Calculations on AlMoPt$_2$ (Pmm2) with DFT (PBEsol) yield an E$_f$ of -0.5 eV atom⁻¹. Calculations on LiPt$_2$Sn (P6$_3$/mmc) ((0001) biaxial strain, ε = -0.75%) with r2SCAN meta-GGA yield an energy difference ΔE with respect to the unstrained lattice of 1.932 meV atom⁻¹ and a mean in-plane stress (negative in compression) of -1.678 GPa. With DFT (PBE), we obtain for ZrCuSi$_2$ (P4/nmm) ((001) biaxial strain, ε = -2%) a computed VBM–CBM gap of 0.0 eV. Calculations on KLiTe (P4/nmm) (+3% (001) biaxial strain, out-of-plane dimension fixed) with HSEsol yield a computed lowest direct band-gap energy E$_{dir}$ of 3.084 eV. With LAK, we obtain for a two-dimensional structure of PbP an ionization potential (IP) of 5.6 eV. Calculations on Ca$_2$HfSnO$_6$ (I4/m) with DFT (PBE) (remark: doubtful) yield a harmonic average of the effective mass of holes over crystal directions of 1.605 m_e. With DFT (PBE), we obtain for a sheet of Sb3GaSe4Te2 (+3% biaxial strain in its plane) an energy difference ΔE with respect to the unstrained lattice of 5.822 meV atom⁻¹ and an average in-plane stress (tensile positive) of 1.006 N/m. With DFT (PBE), we obtain for B$_3$Ta$_3$N$_8$ (Pm) (remark: doubtful) an E$_f$ of -0.5 eV atom⁻¹. With DFT (PBEsol), we obtain for LiNi2Sn (Fm-3m) an elastic stiffness coefficient c$_{44}$ of 79.31 GPa and a ν$_H$ of 0.392. Calculations on rhombohedral BiAlO3 (R3c) (-2% biaxial strain in the (0001) plane) with DFT (PBEsol) yield a strain perpendicular to the (0001) plane of 0.979 %. Calculations on Hg$_2$NBr (R3m) (at 2 GPa) with PET-OMat-S+D3(BJ) (machine-learned potential) yield a lowest zone-center optical phonon frequency (negative if imaginary) of 19.21 cm⁻¹. With r2SCAN+rVV10, we obtain for Pb3S2Te (I4/mmm) (-1.5% uniaxial strain along [001]) a cell volume per atom of 29 Å3/atom. Calculations on In (Pm$\bar{3}$m) with MS2 (remark: doubtful) yield an average v$_F$ of 13.71 10⁵ m/s. Calculations on Ni2Cu3Al5 (P4/mmm) (+1.5% shear strain between [001] and [100]) with DFT (PBE) yield a density of states N(E) averaged over approximately E$_F$ ± 0.2 eV of 0.225 states/eV per atom, an energy difference ΔE with respect to the unstrained lattice of 0.850 meV atom⁻¹ and a shearing stress (τ) of 1.493 GPa. Calculations on BN (Fm-3m) with r2SCAN+rVV10 (remark: doubtful: it includes the strain energy of another functional's geometry) yield an energy relative to the P63/mmc phase of 1876 meV atom⁻¹. Calculations on HfZrNb2Si4 (Pmmm) with optB86b-vdW yield a density of states N(E) averaged over approximately E$_F$ ± 0.2 eV of 0.498 states/eV per atom. Calculations on Ti4V3MoN4 (Pmm2) (+1.5% biaxial strain in the (010) plane) with DFT (PBEsol) yield a cell volume per atom of 12 Å3/atom. With DFT (PBEsol), we obtain for ZrN (P6$_3$/mmc) a density of states N(E) averaged over approximately E$_F$ ± 0.2 eV of 0.261 states/eV per atom. Calculations on Sc$_2$InGaO$_6$ (R3) (+2% (11$\bar{2}$0) biaxial strain, out-of-plane dimension fixed) with HSE06+D3(BJ)-ATM yield a computed lowest direct band-gap energy E$_{dir}$ of 5.266 eV. With MACE-MPA-0 (machine-learned potential), we obtain for Sr2HfRuO6 (P4/mcc) (+2.4% biaxial strain in the (001) plane) an energy difference ΔE with respect to the unstrained lattice of 11.78 meV atom⁻¹ and a mean in-plane stress (negative in compression) of 5.751 GPa. With PET-OMat-S (machine-learned potential), we obtain for NbW$_2$Mo (Pmmm) (applied [100]–[001] shear of +2.25%) an energy difference ΔE with respect to the unstrained lattice of 2.096 meV atom⁻¹ and a shearing stress (τ) of 1.850 GPa. Calculations on Pb$_3$Si (R3m) with revTPSS (remark: doubtful: it includes the strain energy of another functional's geometry) yield an E$_f$ of 0.5 eV atom⁻¹. With PET-OMat-S (machine-learned potential), we obtain for Zn2GaIn3O8 (R-3m) (+2.4% biaxial strain in the (0001) plane) an energy difference ΔE with respect to the unstrained lattice of 10.90 meV atom⁻¹ and a mean in-plane stress (negative in compression) of 5.489 GPa. Calculations on ordered InAs$_{0.4}$Sb$_{0.6}$ (R3m) with PET-OMat-S (machine-learned potential) yield a modulus of rigidity (Hill average) of 18.53 GPa, a Hill-averaged Young's modulus of 48.13 GPa, an elastic stiffness coefficient c$_{11}$ of 68.82 GPa, an elastic stiffness coefficient c$_{12}$ of 28.47 GPa, an elastic stiffness coefficient c$_{13}$ of 21.40 GPa and an elastic stiffness coefficient c$_{33}$ of 78.51 GPa. Calculations on W2NbC3 (P-3m1) with SevenNet-0 (machine-learned potential) (remark: doubtful: it relaxed to a cell whose proportions differ from the given one's by over 8%) yield a lowest zone-center optical phonon frequency (negative if imaginary) of -32.48 cm⁻¹. Calculations on IrAl$_3$ (Pmm2) with DFT (PBEsol) yield an E$_f$ of -0.4 eV atom⁻¹. With DFT-LDA, we obtain for Ta2O5 (Cmmm) (-0.8% biaxial strain in the (001) plane) a cell volume per atom of 13 Å3/atom. Experimentally, unstrained Ta2O5 (Pmmm) has a volume of 12.73 Å³/atom (diffraction). Calculations on ordered Sn$_{0.375}$Ge$_{0.375}$Si$_{0.25}$ (P3m1) with DFT (PBE) (remark: doubtful) yield a modulus of rigidity (Hill average) of 27.42 GPa, a Hill-averaged Young's modulus of 69.64 GPa, an elastic stiffness coefficient c$_{11}$ of 92.56 GPa, an elastic stiffness coefficient c$_{12}$ of 31.86 GPa, an elastic stiffness coefficient c$_{13}$ of 22.85 GPa and an elastic stiffness coefficient c$_{33}$ of 114.2 GPa. Calculations on H$_4$MgZnO$_4$ (C2/m) with LDA+U (remark: without LO-TO splitting) yield a highest optical phonon frequency at Γ of 3624 cm⁻¹. Calculations on BaIrAgIn$_2$ (I4mm) (under uniaxial strain of -0.5% in the [110] direction) with r2SCAN meta-GGA yield an avg. transverse strain ε$_T$ of 0.176 %. Calculations on Mg3Cd2O5 (Immm) (+2% biaxial strain in the (001) plane) with DFT-LDA yield an electron effective mass of 0.24 m_e. With r2SCAN+rVV10, we obtain for SbNiS$_3$ (C2/m) (at 3 GPa) a density of states N(E) averaged over approximately E$_F$ ± 0.2 eV of 0.401 states/eV per atom.